Calculated properties

Ba2Au4SiGeS4Se4 (space group P2, no. 3) by TASK -> electron effective mass m* 0.49 m_e
RbCeSe2 (space group R-3m, no. 166), (11-20) slab, 4.3-Å-thick slab by hybrid DFT (HSE06) -> calculated VBM–CBM gap 3.06 eV
CrSeBr (space group P3m1, no. 156) by HSEsol -> calculated VBM–CBM gap 1.70 eV
LaPtAuAl2, thin film exposing the (100) face, slab thickness of about 9 Å, indexed in the ordered cell, Al atoms nearest the surface replaced with Mg by DFT (r2SCAN) -> work function Φ 3.64 eV
roquesite (CuInS2), P(S) defect, sublattice concentration 1/16 by r2SCAN+rVV10 -> calculated max. energy gap near EF 0.378 eV, calculated E_LUMO − E_HOMO 0.000 eV; vs experiment: undoped CuInS2 (chalcopyrite, I-42d): band gap 1.5 eV (298 K)
SrAl2 (space group P6/mmm, no. 191), (11-20) slab, 9.3-Å-thick slab by DFT (r2SCAN) (remark: doubtful: it includes the strain energy of another functional's geometry) -> specific surface energy 1.05 J/m^2
Co2P2O7 (space group P21/c, no. 14), (010) slab, 14.5-Å-thick slab by DFT (PBEsol) (remark: not the ground state; doubtful: the gap is so narrow that the bands may be crossed or inverted) -> calculated VBM–CBM gap 0.11 eV
Cd3Hg2Se4Te (space group P1, no. 1), Ag(Hg) defect (next to 2 Se and 2 Te), sublattice concentration 1/6 by BEEF-vdW -> calculated E_LUMO − E_HOMO 0.000 eV
AgAlS2 (space group P3m1), Nb substituting for Ag, 1 in 9 by DFT (r2SCAN) -> calculated max. energy gap near EF 0.842 eV, calculated E_LUMO − E_HOMO 0.000 eV; vs experiment: AgAlS2 (I-42d): band gap 3.19 eV (the energy of the direct band-edge exciton, at 300 K, by thermoreflectance spectroscopy, on a single crystal)
ordered Ga0.5Al0.5P (space group R-3m, no. 166), (11-20) slab, 3.8-Å-thick slab by DFT (PBEsol) (remark: doubtful: this method may have relaxed the cell to another structure than the given one) -> EA 4.78 eV
CaNi8 (space group I4/mmm), neutral O interstitial, 27-atom cell by hybrid DFT (HSE06) -> total magnetic moment per cell 17.67 μ_B, maximum local spin moment 0.992 μ_B
ordered Ba2.5Ca0.5Mg2 (space group P4/mmm, no. 123), In(Mg) defect (site 2 of 2), sublattice concentration 1/16 by DFT (r2SCAN) -> unit-cell edge length a 4.339 Å, lattice parameter c 23.49 Å, average bond length at the dopant site (8 nearest neighbors) 3.677 Å, change in cell volume per atom -0.528 %
TiMo2NbTe8 (space group Pmm2, no. 25) by r2SCAN+rVV10 -> volume 26.4 Å³ per atom
Hf2V3Pt (space group R-3m, no. 166) by DFT (r2SCAN) -> unit-cell edge length a 5.079 Å, lattice parameter c 13.10 Å
CdO (space group I4/mcm, no. 140) by N12-SX -> calculated VBM–CBM gap 0.98 eV; vs experiment: CdO (Fm-3m): optical gap 2.5 eV (direct)
Ca4IrZn (space group C2/c, no. 15), (001) slab, 8.2-Å-thick slab by DFT (PBEsol) -> specific surface energy 0.82 J/m^2
TiMoPd6 (space group Pmm2, no. 25), neutral V(Mo) defect, 32-atom host supercell, chemical potentials taken from the elemental phases by DFT (r2SCAN) -> formation energy 1.21 eV
RuNbO4 (space group P-421m), (100) surface, 4.8 Å film by DFT (PBEsol) -> calculated VBM–CBM gap 0.00 eV
Zn3In2Ge3N8 (space group Cmm2, no. 35), neutral V(In) defect (site 1 of 2), 32-atom host supercell, chemical potentials taken from the elemental phases by hybrid DFT (HSE06) (remark: doubtful: it includes the strain energy of another functional's geometry) -> formation energy 3.45 eV
Ca3InN3 (space group P63/m), (0001) surface, 5.0 Å film by DFT (r2SCAN) -> specific surface energy 0.64 J/m^2
Y8SiBi3Te4 (space group R-3m, no. 166), neutral V(Y) defect (next to 2 Bi, 1 Si and 3 Te), 32-atom simulation cell by DFT (r2SCAN) -> density of states within about 0.4 eV of the Fermi energy 0.262 states/eV per atom
CuAlF6 (space group R-3), (11-20) surface, 4.8 Å film by DFT (r2SCAN) -> average nearest-neighbour interatomic distance 1.733 Å, separation of the film's two opposite outermost atomic planes 5.381 Å, minimum atomic pair distance r_min 1.657 Å
NaLiInGaS4 (space group I-4, no. 82) by PBEsol+D3(BJ)+SOC -> hole conductivity effective mass (directional harmonic mean) 0.862 m_e
V5S4 (space group I4/m), Sb substituting for V (12-fold site), 1 in 15 by rev-vdW-DF2 -> density of states within about 0.4 eV of the Fermi energy 0.767 states/eV per atom